Q: What does r2SCAN give for NaNdO2 (I4_1/amd)?
A: The volume per atom is 15 Å3/atom.

Q: What does r²SCAN+rVV10 give for Y2SnC6 (P-3m1)?
A: The volume per atom is 14 Å3/atom.

Task: estimate the HSE06 result for aluminium arsenate (I-4).
Answer: volume per atom 17 Å3/atom
In experiments on AlAsO4 (P3121), the volume is 13.63 Å³/atom (293 K, diffraction).

Task: estimate the PBE0 result for Ba2Mg(CO3)2(C2O4) (P-1).
Answer: volume per atom 13 Å3/atom

Q: What does PBE give for stannous oxide (P-43m)?
A: The volume per atom is 25 Å3/atom.
Experimentally, SnO (P4/nmm) has a volume of 17.48 Å³/atom (diffraction).

Task: estimate the r2SCAN result for CaFe2O2S2 (C2/c).
Answer: volume per atom 19 Å3/atom

Task: estimate the r2SCAN result for sodium tetrathiovanadate (I-43m).
Answer: volume per atom 22 Å3/atom
As measured, Na3VS4 (P-421c) has a volume of 22.65 Å³/atom (293 K, diffraction).

Task: estimate the r²SCANh result for LiSrP (P-6m2).
Answer: volume per atom 22 Å3/atom